With rSCAN, we obtain for Hf2VC3 (P21/m) (remark: doubtful: it includes the strain energy of another functional's geometry) a formation energy of -0.90 eV/atom.
With DFT-LDA, we obtain for MgTiO3 (Cm) a formation energy of -3.13 eV/atom. Experimentally, MgTiO3 (R-3) has a formation enthalpy of -1572 kJ/mol, or -3.258 eV/atom (powder, 298 K, quoted from thermochemical tables).
With DFT (PBEsol), we obtain for Cd4SeTe3 (Pmm2) a formation energy of -0.42 eV/atom.
Calculations on AlBSb2 (C2/m) with rVV10 yield a formation energy of 0.24 eV/atom.